Calculated properties

PbGeSe2 (R3m) | r2SCAN+rVV10 | formation energy from the elements -0.39 eV/atom
Ca2Sn3Te5 (I4/mmm) | r2SCAN+rVV10 | magnetic moment 0.00 μB per atom
Ce2AsON (P3m1) | r²SCAN | formation energy from the elements -2.26 eV/atom
BaMgH4 (Cmcm) | r2SCAN+rVV10 | lowest optical phonon frequency at Γ 76 cm^-1 | highest Γ-point phonon frequency including LO–TO splitting 1497 cm^-1 | mean infrared-active phonon frequency 125 cm^-1
KBa4Zn2Al3Bi (P-6m2) | BEEF-vdW | density 4.68 g/cm³ | Fermi-level density of states 0.23 per eV per atom
Heusler YPd2Pb (Fm-3m) | r2SCAN, for the best-conducting or the mean polarisation | lowest plasmon energy for the most conductive or the average polarisation 12.20 eV
PdAu (P-6m2) | r²SCAN | bulk resistivity at room temperature 5.7 micro-ohm cm; vs measured: PdAu (alloy, Fm-3m): resistivity 23.53 μΩ cm (293 K, recommended value from a critical evaluation of measurements)
LaB6 (Pm-3m) | r²SCAN | density 4.72 g/cm³ | formation energy ΔEcp relative to the most competing phases -183 meV per atom | atomization energy per atom 6.50 eV/atom | Fermi-level density of states 0.11 per eV per atom; vs measured: density 4.61 g/cm³ (cubic), cohesive energy 6.249 eV per atom (atomisation enthalpy at 298 K, laser-induced fluorescence)